Computed values

When MgB7 (Imma) is measured, the band gap is 1.9 eV (single crystal, UV-vis spectroscopy). At the HSE06 level, orthorhombic magnesium heptaboride (space group Imma, orthorhombic) shows a theoretical bandgap of 2.17 eV.
According to r2SCAN, Sn16O31 (space group Fmm2) (no spin) has a V/N of 12.3 A^3/atom.
According to r2SCAN, orthorhombic InVTi2 (space group Cmcm, orthorhombic) has a B0 of 106 GPa.
According to PBEsol, trigonal Nb2CuCS2 (space group P3m1, trigonal) has a density ρ of 6.32 g/cm³, an energy above the lowest-energy combination of other phases of 37 meV per atom and a DOS(EF) of 0.29 per eV per atom.
At the r²SCANh level, trigonal Zn18Mg17SrSe18S18 (space group P3m1, trigonal) shows a theoretical bandgap of 3.14 eV.
According to r2SCAN, cubic Zr7Se (space group Fm-3m, cubic) has a density ρ of 6.80 g/cm³, an energy above the lowest-energy combination of other phases of 266 meV per atom, an atomization energy per atom of 5.43 eV atom⁻¹ and a DOS(EF) of 0.98 per eV per atom.
At the r²SCAN+U+rVV10 level, K2Mn3I8 (space group R-3m) shows a B0 of 17 GPa.
At the r2SCAN level, tetragonal Ni4ErP2 (space group P42/mnm, tetragonal) shows an elongation ratio of the Wulff shape of 1, a flatness of the Wulff polyhedron of 1.05, a Wulff-shape surface energy Σγ_hkl A_hkl/ΣA_hkl of 1.74 J m⁻², a formation energy of a 5 nm nanoparticle of -0.711 eV atom⁻¹, a Wulff shape sphericity Ψ of 0.95 and an area fraction of {001} facets in the Wulff shape of 3.7 %.
At the RPBE level, a rhombohedral ZrHf2C2(0001) slab (space group R-3m, rhombohedral) shows an Ead of H using RPBE of -1.28 eV.
At the r2SCAN level, a chalcopyrite Ga0.5Al0.5P(102) slab shows an IP of 5.77 eV.
At the r²SCAN+U level, triclinic Fe8Co3ZnO16 (space group P1, triclinic) shows a density ρ of 5.27 g/cm³ and an energy above the lowest-energy combination of other phases of 2 meV per atom.
At the r2SCAN level, hexagonal Al3Pu (space group P63/mmc, hexagonal) shows a largest site-resolved magnetic moment of 4.94 μ_B, a spontaneous magnetization of 0.00 T, a Fermi-level spin polarization magnitude of 0.00 % and a ferromagnetic stabilization energy relative to the lowest competing magnetic order of -149 meV per magnetic atom.